Computed values

CuBS2 (space group P21, monoclinic)
functional: HSE06
theoretical bandgap energy: 2.22 eV
lab value: CuBS2 (I-42d): band gap = 3.61 eV (powder, UV-Vis diffuse reflectance)

ScCoZn (space group Imma), +1% biaxial strain in the (100) plane
functional: PBEsol
theoretical bandgap energy: 0.00 eV

C4H4O2 (space group P21, monoclinic), at 1 GPa
functional: r2SCAN+D3(BJ)
theoretical bandgap energy: 3.82 eV

C9H5N (space group P-1, triclinic), +1.5% biaxial strain parallel to (001), zero out-of-plane strain
functional: HLE16
theoretical bandgap energy: 3.13 eV